Computed values

Crystal  Symmetry  Functional  Remark  Calculated band gap [eV]  measured
InCrF4  No. 15  hybrid DFT (HSE06)  -  2.03  -
DyBi2O4Cl  No. 123  DFT (r2SCAN)  4f levels left out  1.88  -
C24H40N2Si2  No. 2  hybrid DFT (HSE06)  -  4.25  -
CH3Cl  Cmc21  hybrid DFT (HSE06)  -  7.15  -
LaCoB3O7  No. 67  r2SCAN+U  -  3.10  -
GdPd2O4  No. 88  hybrid DFT (HSE06)  -  0.00  -
Pd3Au2Sn2  No. 166  hybrid DFT (HSE06)  -  0.00  -
Na3Ni2CoO6  C2/m  hybrid DFT (HSE06)  -  1.26  -
Rb2TaCl6  No. 139  hybrid DFT (HSE06)  -  1.37  -
KPH4  No. 63  DFT (r2SCAN)  -  2.61  -
AcAgF4  No. 123  hybrid DFT (HSE06)  -  4.64  -
monoclinic cadmium(II) hydroxide  -  hybrid DFT (HSE06)  -  3.43  Cd(OH)2 (P-3m1): band gap = 4.45 eV (nanostructure, 40 nm, optical absorption)
MnMo6Te6  No. 12  r2SCAN+rVV10  -  0.00  -
Ba2LaReO6  Fm-3m  hybrid DFT (HSE06)  -  0.44  -
C12H18O4  No. 9  r2SCAN+rVV10  -  3.83  -
SrSb2S4  No. 63  hybrid DFT (HSE06)  -  0.70  -